First-principles data

* rocksalt YS: DFT-LDA V/N 19.9 Å³/atom [observed: volume 20.65 Å³/atom (diffraction)]
* stannite CdCu2SiTe4, biaxially strained by +1% in the (001) plane: GGA-PBEsol V/N 27.5 Å³/atom
* GaAg2YS4 [I-4], using the ScAg2GaS4 cell parameters: HSE12s (remark: without LO-TO splitting) highest optical phonon frequency at Γ 371 cm-1
* CdZnSnO4 [Imma]: GGA-PBEsol (remark: without LO-TO splitting) highest optical phonon frequency at Γ 585 cm-1